{"compound": "Lu2B4O9", "space_group": "Pc", "method": "r2SCAN meta-GGA", "high-frequency dielectric constant ε_∞ (r2SCAN)": 3.12}
{"compound": "B6Sb(10-11) surface", "space_group": "R-3m", "method": "r2SCAN meta-GGA", "ionization energy [eV]": 5.59}
{"compound": "RbAgF3", "space_group": "Pm-3m", "method": "r2SCAN meta-GGA", "volume per atom [Å³ per atom]": 16.5, "experiment": "RbAgF3 (I4/mcm): volume 16.94 Å³/atom (diffraction)"}
{"compound": "Y2CaPo4", "space_group": "C2/m", "method": "r2SCAN+rVV10", "volume per atom [Å³ per atom]": 36.4}
{"compound": "La4SbO4I(310) surface", "space_group": "C2/m", "method": "r2SCAN+D4", "surface energy σ [J m⁻²]": 0.73}
{"compound": "Nb2Cu2B", "space_group": "P4/m", "method": "r2SCAN meta-GGA", "volume per atom [Å³ per atom]": 13.0}
{"compound": "Mn6NaN9", "space_group": "P-62m", "method": "r2SCAN meta-GGA", "maximum local magnetic moment [μ_B]": 1.43, "saturation magnetisation μ_0M_s [T]": 0.00, "abs((N_↑ − N_↓)/(N_↑ + N_↓)) at E_F [%]": 0.00, "energy by which FM order is favored over the best competing order [meV per magnetic atom]": -104}
{"compound": "AlFeMnTi", "space_group": "F-43m", "system": "double counting: fixed, bands: pbesol, kelvin: 600", "method": "PBEsol+DMFT at 600 K with a fixed double counting, paramagnetic", "paramagnetic DMFT band gap [eV]": 0.0, "largest PM-state long-lived site magnetic moment along one axis calculated with DMFT [μ_B]": 2.07, "highest DMFT-calculated instantaneous local moment along the quantization axis [μ_B]": 2.66}